Ti3B4O (space group R-3m)
functional: r2SCAN
density: 4.76 g/cm³
energy above competing phases: 49 meV/atom
cohesive energy: 6.70 eV/atom
states at Fermi level: 0.23 per eV per atom

As<sub>3</sub>Mn<sub>2</sub>O<sub>12</sub>Pr (space group No. 3)
functional: a learned potential, on a structure that the potential relaxed and DFT didn't
volume by a learned potential, on a structure that it relaxed and DFT didn't: 11.10 Å³ per atom
formation energy by a learned potential, on a structure that it relaxed and DFT didn't: -2.022 eV per atom
energy above rivals by a learned potential, on a structure that it relaxed and DFT didn't: 38 meV per atom

F<sub>5</sub>FeKRb<sub>2</sub> (space group No. 113)
functional: PBEsol
formation energy: -2.4 eV per atom

Ba<sub>4</sub>N<sub>2</sub>Tl (space group No. 166)
functional: rev-vdW-DF2
density: 5.72 g/cm³
energy above competing phases: 35 meV/atom
states at Fermi level: 0.64 per eV per atom

AlK<sub>2</sub>NaP<sub>2</sub> (space group No. 72)
functional: HSE06, on r2SCAN+rVV10's cells
HSE06 gap's slope with pressure: 203.6 meV per GPa

B<sub>7</sub>La<sub>2</sub>Si (space group No. 65)
functional: r2SCAN
volume: 12 Å³ per atom

TbRhBi (space group P63mc)
functional: r2SCAN
remark: 4f moments left out
net magnetic moment: 0.0 μB per atom

Be<sub>2</sub>Ni (space group No. 139)
functional: r2SCAN
density: 5.01 g/cm³
cohesive energy: 4.40 eV/atom
states at Fermi level: 0.293 per eV per atom

B<sub>2</sub>Ti<sub>2</sub>Zn (space group No. 127)
functional: r2SCAN
bulk modulus: 191 GPa

H<sub>6</sub>Mg<sub>3</sub>Os (space group No. 38)
functional: DD-r2SCANH with spin-orbit coupling
excess of the least direct gap over the band gap by DD-r2SCANH: 0.78 eV

Ruddlesden-Popper Ba2ZrO4 (space group I4/mmm)
functional: r2SCAN+rVV10
volume: 17 Å³ per atom
experiment: volume = 17.16 Å³/atom (diffraction)

Ba2HfP2S (space group P-3m1)
functional: r2SCAN+rVV10
calculated least direct gap: 0.95 eV

orthorhombic SnTi<sub>3</sub>
functional: r2SCAN
density: 6.12 g/cm³
states at Fermi level: 0.84 per eV per atom
experiment: SnTi3 (P63/mmc): density = 6 g/cm³

Bi<sub>2</sub>F<sub>2</sub>O<sub>9</sub>Rb<sub>2</sub>Se<sub>3</sub> (space group No. 8)
functional: r2SCAN
volume: 17 Å³ per atom
experiment: volume = 16.72 Å³/atom (293 K, diffraction)

Li3Co5O10 (space group C2/m)
functional: r2SCAN+U
formation energy: -1.4 eV per atom

CaPt2Si2 (space group I4/mmm)
functional: r2SCAN
formation energy: -1.0 eV per atom

Cr<sub>2</sub>F<sub>9</sub> (space group No. 1)
functional: r2SCANh
largest atomic moment: 1.46 μB
magnetisation: 0.25 T

Bi<sub>3</sub>SmZn (space group No. 221)
functional: r2SCAN+rVV10
volume: 30 Å³ per atom

CdF<sub>6</sub>Fe<sub>2</sub> (space group No. 15)
functional: r2SCAN
largest atomic moment: 3.55 μB
magnetisation: 0.00 T
lead of parallel spins over the best other order: -13 meV per magnetic atom

NbBe4C3 (space group R-3m)
functional: r2SCAN
density: 4.32 g/cm³
energy above competing phases: 47 meV/atom
cohesive energy: 5.89 eV/atom
states at Fermi level: 0.16 per eV per atom

Ag<sub>2</sub>STeTl<sub>2</sub> (space group No. 31)
functional: r2SCAN+rVV10
density: 8.73 g/cm³
energy above competing phases: 20 meV/atom
cohesive energy: 3.01 eV/atom

Ac<sub>4</sub>BiBrO<sub>4</sub> (space group No. 12)
functional: r2SCAN
formation energy: -3.1 eV per atom

Fe<sub>3</sub>Rh (space group No. 123)
functional: r2SCAN
density: 8.90 g/cm³
energy above competing phases: 12 meV/atom
cohesive energy: 5.01 eV/atom
states at Fermi level: 0.31 per eV per atom

RbPbBr3 (space group R-3)
functional: r2SCAN+rVV10
density: 4.41 g/cm³
energy above competing phases: 52 meV/atom
cohesive energy: 3.08 eV/atom